Calculated properties

Q: What does rev-vdW-DF2 give for a (100)-oriented tetragonal SnTi₂Zn surface (I4/mmm, No. 139) (4.0 Å film)?
A: The workfunction is 4.16 eV.

Task: estimate the HSE result for chalcopyrite BeN₂Si (I-42d, No. 122).
Answer: average volume per atom 8.3 Å^3/atom
Measurements on BeN2Si (Pna21) find a volume of 8.36 Å³/atom (diffraction).

Q: What does GGA-PBEsol give for a (100)-oriented tetragonal CrNa₃O₄ surface (I-42m, No. 121) (5.0 Å film)?
A: The electron affinity χ is 1.85 eV.

Task: estimate the r²SCAN result for a neutral vacancy on the P sublattice (V_P) (site 2 of 4) in monoclinic CoMnP₆ (C2/m, No. 12) (32-atom cell, from the pure elements).
Answer: defect formation energy 2.59 eV

Q: What does HSE give for rhombohedral Ca₂NiRh₃ (R-3m, No. 166)?
A: The N(E) within ~0.4 eV of E_F is 0.545 states/eV per atom.

Q: What does r²SCAN give for VS (P-6m2)?
A: The N(E) within ~0.4 eV of E_F is 0.689 states/eV per atom.

Q: What does r2SCANh give for neutral antisite S on the Se sublattice (S_Se) (site 3 of 4) in monoclinic ordered Hf₀.₆Ti₀.₄S₀.₄Se₁.₆ (C2/m, No. 12) (45-atom cell)?
A: The calculated largest spacing between adjacent energy levels near the Fermi level is 0.761 eV and the calculated HOMO-LUMO gap is 0.761 eV.

Q: What does LDA give for monoclinic Ag₅Al₄Cu (Pm, No. 6)?
A: The N(E) within ~0.4 eV of E_F is 0.263 states/eV per atom.

Task: estimate the WC result for orthorhombic Au₃In₅Sb (Imm2, No. 44).
Answer: N(E) within ~0.2 eV of E_F 0.329 states/eV per atom

Task: estimate the r²SCAN result for a (100)-oriented tetragonal BaPt₂Zn₄ surface (P4₂/mnm, No. 136) (11.8 Å film).
Answer: workfunction 3.83 eV

Task: estimate the PET-MAD-S 1.6+D3(BJ) (machine-learned potential) result for monoclinic ordered In₀.₂₅Ga₀.₇₅Te₀.₂₅Se₀.₅S₀.₂₅ (Pm, No. 6).
Answer: bulk modulus B_0 31 GPa

Task: estimate the LDA result for a neutral Co vacancy in YCo2Si2 (I4/mmm) (25-atom cell, from the pure elements) (remark: doubtful: it includes the strain energy of another functional's geometry).
Answer: defect formation energy 1.88 eV

Task: estimate the r²SCAN result for a (001)-oriented pyrite-type O₂Pt surface (9.8 Å film).
Answer: mean distance to the closest neighbouring atom 1.967 angstrom, vertical distance between the film's topmost and bottommost nuclei 9.113 angstrom and shortest interatomic contact 1.883 angstrom

Q: What does GGA-PBEsol give for neutral antisite S on the Te sublattice (S_Te) in orthorhombic Ga₂STe₂ (Imm2, No. 44) (35-atom cell, from the pure elements)?
A: The defect formation energy is -0.56 eV.

Task: estimate the r2SCAN-L result for Zn replacing Pt (Zn_Pt) (site 1 of 4) in monoclinic CoNi₃Pt₄Si₈ (Pm, No. 6) (1 in 8) (remark: doubtful: it includes the strain energy of another functional's geometry).
Answer: ΔE_sub 2.21 eV

Task: estimate the r2SCAN+SOC result for a (10-10)-oriented trigonal AgRh₂Sr₆ surface (P-31m, No. 162) (12.7 Å film) (remark: doubtful: it includes the strain energy of another functional's geometry).
Answer: surface energy σ 0.59 J/m^2

Q: What does TM give for a (100)-oriented orthorhombic ordered Cd₀.₂Zn₀.₈S surface (Imm2, No. 44) (7.7 Å film)?
A: The electron affinity χ is 3.71 eV.

Task: estimate the r2SCAN-L result for Ti2In2AgAl3 (Pmmm) (remark: doubtful: it includes the strain energy of another functional's geometry).
Answer: Ti₂Ag₃Al₃–Ti₂In₃Al₃ mixing energy (Pmmm endmembers as reference) -84.34 meV/atom

Q: What does LDA+U give for cubic CdCsF₆NiRb (F-43m, No. 216) (remark: not the ground state)?
A: The average volume per atom is 14.5 Å^3/atom.

Q: What does GGA-PBEsol give for tetragonal RuSn₂ (I4/mcm, No. 140)?
A: The N(E) within ~0.4 eV of E_F is 0.682 states/eV per atom.

Task: estimate the GGA-PBEsol result for monoclinic Mg₂O₅Te (C2/c, No. 15).
Answer: E_f -1.98 eV atom⁻¹

Task: estimate the HSE result for tetragonal Cu₄In₂MgTi (P4/mmm, No. 123).
Answer: N(E) within ~0.4 eV of E_F 0.278 states/eV per atom

Task: estimate the AM05 result for Si replacing P (Si_P) in orthorhombic B₄N₃P (Amm2, No. 38) (1 in 8) (remark: doubtful: it includes the strain energy of another functional's geometry).
Answer: ΔE_sub 2.50 eV

Task: estimate the r²SCAN result for MgGa6Al (P4/mmm).
Answer: N(E) within ~0.4 eV of E_F 0.346 states/eV per atom